Computed values

Compound	Space group	System	Theory	Remark	Largest spin moment on one atom [μB]	expt.
ZnCr2O4	I41/amd	+2.25% biaxial strain in the (001) plane	PBE	-	2.523	-
Cr₂YCsO₆	P4/mmm, no. 123	-	HSE06	-	1.875	-
CrPdNa₄O₅	Cmcm, no. 63	-	r2SCAN	-	2.010	-
PtMnSr₂O₆	P4/mmm, no. 123	-	LDA	doubtful	2.521	-
CoMnNa₂O₃	P2₁2₁2₁, no. 19	-	r2SCAN	-	4.330	-
CoReB	Pnma, no. 62	-	PBE	-	0.000	-
RuCaO₂S	P4/mmm, no. 123	-	r2SCAN	doubtful	0.611	-
Mn₂BiScO₆	R3, no. 146	-	LDA	-	4.198	-
Mn₃CdRb₄F₁₂	Cmmm, no. 65	-	PBE+U	-	4.670	-
ZnCoO₃	R3̄, no. 148	-	PW91	-	0.658	-
SnVS₄	P3m1, no. 156	ferromagnetic	LDA (VWN)+U	-	1.385	-
cubic perovskite KMnF3	Pm-3m	-	PBE+U	-	4.538	ordered moment = 5.1 μB (perovskite, for Mn, neutron diffraction)
MoCoBa₂O₆	Fm3̄m, no. 225	-	HSE03	-	2.731	ordered moment = 2 μB (for Co, 4 K, neutron diffraction)
VSSe	-	two-dimensional structure	PW91	-	0.892	-
AlFeBi₂O₆	R3, no. 146	-	HSE06	not the ground state	4.194	-
Al₂Mn₂BaO₆	I4̄2m, no. 121	-	PBE+U	-	4.590	-